Computed values

DFT-r2SCAN run on Ir2LaSi2 (space group P4/nmm) finished: magnetic moment = 0.00 μB per atom
DFT-r2SCAN run on elpasolite LuNaRb2F6 finished: density = 4.77 g/cm³, energy above competing phases = -16 meV/atom, cohesive energy = 4.79 eV/atom
r2SCAN+rVV10 run on NbO4Cl (space group P21) finished: density = 3.72 g/cm³, energy above competing phases = 223 meV/atom, cohesive energy = 4.79 eV/atom
an independent-particle absorption spectrum (r2SCAN+rVV10, shifted to HSE06's gap) run on Cs4ZrTe3Se (space group R3c) finished: birefringence at 589 nm = 0.080, refractive index at 589 nm = 2.29, calculated height of the onset of absorption above the band gap = 0.00 eV
r2SCAN+rVV10 run on SnMgF4 (space group P-1) finished: volume = 13.0 Å³ per atom
DFT-PBEsol run on Mo12Zr2P7 (space group P-6) finished: density = 8.22 g/cm³, states at Fermi level = 0.73 per eV per atom
r2SCAN with independent particles and G0W0's gap run on InZrCl4F (space group C2/m), gap: G0W0, wavelength: 230, thickness: 500 finished: spread of the onset of absorption between polarisations = 0.31 eV, absorption coefficient at 230 nm = 37.36 per μm, electronic permittivity by independent particles = 3.36, Abbe number = 30.6
r2SCAN+rVV10 run on thallium bismuth selenide (space group R-3m) finished: volume = 29.5 Å³ per atom
DFT-r2SCAN run on CaCdGe (space group P-62m) finished: density = 5.43 g/cm³, energy above competing phases = -62 meV/atom, cohesive energy = 2.92 eV/atom, states at Fermi level = 0.04 per eV per atom
DD-r2SCANH with spin-orbit coupling run on KNaAs2H4 (space group C2) finished: excess of the least direct gap over the band gap by DD-r2SCANH = 0.00 eV
DFT-HSE06 run on lithium permanganate (space group Cmcm) finished: calculated band gap = 2.64 eV
DFT-r2SCAN run on AlGa3HgMg5 (space group R3m) finished: share of sunlight that a flat surface absorbs = 14 %, plasmonic quality −ε1/ε2 at 800 nm = 3.81, reflectance at 800 nm = 93 %, transmittance of daylight through a film 10 nm thick = 25 %
DD-RSH-CAM with spin-orbit coupling run on Pb2Cs3I2Br5 (space group I4/mmm) finished: calculated excess of the least direct gap over the band gap by DD-RSH-CAM = 0.00 eV
r2SCAN+rVV10 run on CrAgNaO4 (space group Pnma) finished: density = 4.45 g/cm³, energy above competing phases = 1 meV/atom, cohesive energy = 4.42 eV/atom
r2SCAN+D3 run on IrLu2H3I2 (space group Cm) finished: volume = 20.0 Å³ per atom
r2SCAN+rVV10 run on C15 Ir2Ca finished: magnetic moment = 0.15 μB per atom
r2SCAN, averaged at 300 K run on BiIrTe (space group Pca21) finished: mean hole mass = 0.32 mₑ
r2SCAN+D4 run on Ti2O3(C2O4) (space group C2/m) finished: volume = 11.6 Å³ per atom
DFT-r2SCAN run on BaTe2O5 (space group P21/c) finished: density = 5.49 g/cm³, cohesive energy = 4.25 eV/atom
DFT-r2SCAN run on Ru3YB2 (space group P6/mmm) finished: share of sunlight that a flat surface absorbs = 39 %, plasmonic quality −ε1/ε2 at 633 nm = 0.28, reflectance at 633 nm = 60 %, transmittance of daylight through a film 10 nm thick = 34 %, contrast of the reflectance between polarisations at 633 nm = 1 points, mean ε2 of the transitions between bands from 800 to 2500 nm = 43.4
DFT-r2SCAN run on Rh4YLi (space group R-3m) finished: density = 8.50 g/cm³, energy above competing phases = 43 meV/atom, cohesive energy = 5.00 eV/atom, states at Fermi level = 0.96 per eV per atom
DFT-r2SCAN run on NiWB2 (space group Pmma) finished: volume = 9.3 Å³ per atom
r2SCAN, of the electrons alone, at long wavelengths run on Li4(BH4)Cl3 (space group Cmc21) finished: refractive index = 1.559, birefringence = 0.009
DFT-r2SCAN run on Bi2TlRbS4 (space group P2/m) finished: magnetic moment = 0.00 μB per atom
r2SCAN+rVV10 run on NaCl-type indium monoselenide finished: magnetic moment = 0.00 μB per atom
DFT-r2SCAN run on barium manganese arsenide (space group I4/mmm) finished: magnetic moment = 0.00 μB per atom
DFT-r2SCAN run on Yb7Ho2O10 (space group Cmcm) finished: density = 10.87 g/cm³, energy above competing phases = 38 meV/atom
DFT-HSE06 run on Si2CN4 (space group Aea2) finished: calculated least direct gap = 5.82 eV
DFT-HSE06 run on iodine pentoxide (space group P21/c) finished: calculated band gap = 4.04 eV
DFT-HSE06 run on InCs2BrF4 (space group P4/mmm) finished: calculated least direct gap = 3.54 eV
DFT-r2SCAN run on lead sesquioxide (space group R3c) finished: volume = 15.3 Å³ per atom; vs expt.: Pb2O3 (P21/c): volume = 15.28 Å³/atom (diffraction)
rev-vdW-DF2 run on Sr3NaF6 (space group R-3m) finished: formation energy = -3.62 eV per atom